formula & symmetry & case & expt. & functional & remark & result \\
\hline
Ba2 Se5 Si1 & Cm & - & - & HSE06 & - & calculated energy band gap 1.76 eV \\
As1 Bi1 Na6 & P$\bar{6}$m2 & - & - & PET-MAD-S 1.6 (machine-learned potential) & without LO-TO splitting & maximum zone-center phonon frequency (no LO-TO splitting) 211 1/cm \\
tetragonal Na3SbS4 & P-421c & neutral Sb vacancy, 32-atom cell & - & DD-r2SCANH & - & calculated maximum gap around the Fermi energy 2.102 eV; calculated gap between the highest occupied and lowest unoccupied levels 2.102 eV; net spin magnetisation per cell 3 μ_B; maximum atom-resolved spin moment 0.518 μ_B \\
In4 O12 Sn3 & P1 & - & In4 O12 Sn3 (alloy, R-3): optical gap = 3.8 eV (film, UV absorption edge) & DSH & - & calculated energy band gap 3.48 eV \\